DFT results

tetragonal ZrRu₂Ge (space group P4/mmm, No. 123) by MS2 -> E_form -0.63 eV atom⁻¹
hexagonal PF₅ (space group P6₃/mmc, No. 194), at 0.5 GPa by HSE06+D3 -> cell length a 5.474 Å, c lattice constant 6.067 Å, density 2.656 g/cm³, nearest-neighbor distance averaged over all atoms 1.551 Å, shortest F–neighbor distance in the first coordination shell 1.533 Å, d_max from F to its first coordination shell 1.587 Å; vs experimental value: PF5 (hexagonal, P63/mmc) at ambient pressure: a = 5.563, c = 6.176 Å (frozen solid)
tetragonal GeS₂ (space group P4₂/mnm, No. 136) by PBEsol -> theoretical E_gap 0.00 eV; vs experimental value: GeS2 (amorphous): optical gap = 3.15 eV
tetragonal KCu₂VO₄ (space group I-42m, No. 121) by PBEsol -> me* 0.96 mₑ
tetragonal RbLiWO₄ (space group I-4, No. 82) by LDA (remark: doubtful) -> harmonic mean of the directional hole effective masses 4.372 mₑ
orthorhombic K₂Na₂MgZn₃P₄ (space group Fmm2, No. 42), +2% uniaxial strain along [100] by PBEsol+U -> atomic volume 21.0 Å3/atom
ThSi2-type YSi₂, +0.5% biaxial strain in the (001) plane by HSE06 -> electronic density of states near the Fermi level (within about 0.2 eV) 0.293 states/eV per atom, ΔE vs. the undeformed cell 0.665 meV atom⁻¹, half-trace of the in-plane stress tensor (compression negative) 0.740 GPa
rhombohedral LaRuGe₂ (space group R-3m, No. 166), on the lattice of LaNiGe2 by HSE06 -> lowest zone-centre optic mode frequency (negative when imaginary) 81.82 1/cm
cubic CsYRuH₆ (space group F-43m, No. 216) by PBE0 -> theoretical E_gap 3.76 eV
orthorhombic HfGe₂TiO₈ (space group Imm2, No. 44) by SevenNet-0 (machine-learned potential) -> atomic volume 10.8 Å3/atom
β-HfMo₂O₈ (space group C2/c, No. 15), -2% biaxial strain in the (001) plane by HSE06 -> theoretical Eg^dir 4.544 eV, ΔE vs. the undeformed cell 6.758 meV atom⁻¹, half-trace of the in-plane stress tensor (compression negative) -4.420 GPa
tetragonal MgPtPd₂ (space group P4/mmm, No. 123) by r2SCAN -> E_form -0.52 eV atom⁻¹
tetragonal CdHfZn (space group I4mm, No. 107) by PBEsol (remark: without LO-TO splitting) -> top zone-centre optical mode 176 1/cm
rhombohedral BaCrF₆ (space group R-3, No. 148) by SevenNet-0 (machine-learned potential) -> bulk elastic modulus 12 GPa
tetragonal Zn₃CoN (space group P4/mmm, No. 123) by r2SCAN+rVV10 -> net spin moment 0.18 Bohr magnetons per atom
KNa4CuO2Se (space group P4/mmm), +3% uniaxial strain along [001] by r2SCAN+rVV10 -> ΔE vs. the undeformed cell 4.680 meV atom⁻¹, uniaxial stress (+ tensile, − compressive) 2.332 GPa
orthorhombic ZrNiB₄ (space group Cmmm, No. 65) by PBEsol (remark: without LO-TO splitting) -> top zone-centre optical mode 994 1/cm
chalcopyrite CuGaTe₂ (space group I-42d, No. 122) by SOGGA -> atomic volume 26.4 Å3/atom
rhombohedral Ti₃CoPt₂Ge₃ (space group R32, No. 155) by HSEsol -> electronic density of states near the Fermi level (within about 0.4 eV) 0.385 states/eV per atom
Ca3La2 (space group R-3m) by r2SCAN+SOC -> electronic density of states near the Fermi level (within about 0.2 eV) 1.217 states/eV per atom
cubic ordered Mg₀.₇₅Hg₀.₂₅Te (space group P-43m, No. 215), +3% uniaxial strain along [001] by r2SCAN -> lowest zone-centre optic mode frequency (negative when imaginary) 33.67 1/cm
tetragonal CsRbLi₂Te₂ (space group P4mm, No. 99) by HSE06 -> bulk elastic modulus 17 GPa
trigonal MgCd₂S₂Te (space group P3m1, No. 156), +4.5% biaxial strain in the (0001) plane, other dimensions held by HSE06 -> lowest zone-centre optic mode frequency (negative when imaginary) 38.71 1/cm
B19 NbPt by PBEsol -> atomic volume 15.9 Å3/atom
trigonal Hf₂TiTe₆ (space group P-3m1, No. 164) by rVV10 -> bulk elastic modulus 31 GPa
monoclinic BaSr₅SPo₃Te₂ (space group Cm, No. 8) by HSE06 -> E_form -1.88 eV atom⁻¹
tetragonal ordered PdIn₀.₅Al₀.₅ (space group P4/mmm, No. 123) by HSE06 -> second-order elastic constant C13 116.5 GPa, second-order elastic constant C33 184.0 GPa, second-order elastic constant C44 62.12 GPa, Hill-averaged Poisson ratio 0.346, polycrystalline longitudinal sound velocity 4.705 km s⁻¹, polycrystalline shear wave velocity 2.281 km s⁻¹
zincblende HgTe, +2.4% biaxial strain in the (001) plane, other dimensions held by PET-MAD-S 1.6+D3(BJ) (machine-learned potential) -> ΔE vs. the undeformed cell 9.945 meV atom⁻¹, half-trace of the in-plane stress tensor (compression negative) 1.817 GPa
orthorhombic Ba₂ScO₃ (space group Immm, No. 71), +1.5% uniaxial strain along [001], other dimensions held by PBEsol (remark: without LO-TO splitting) -> top zone-centre optical mode 444 1/cm
monoclinic LuScSe₂O₆F₂ (space group Pm, No. 6) by OFR2 -> theoretical Eg^dir 3.925 eV
tetragonal Zr₂N (space group P4₂/mnm, No. 136) by SG4 -> electronic density of states near the Fermi level (within about 0.4 eV) 0.516 states/eV per atom
tetragonal VO (space group P4/nmm, No. 129) by r2SCAN -> atomic volume 8.8 Å3/atom; vs experimental value: VO (Fm-3m): volume = 8.74 Å³/atom (diffraction)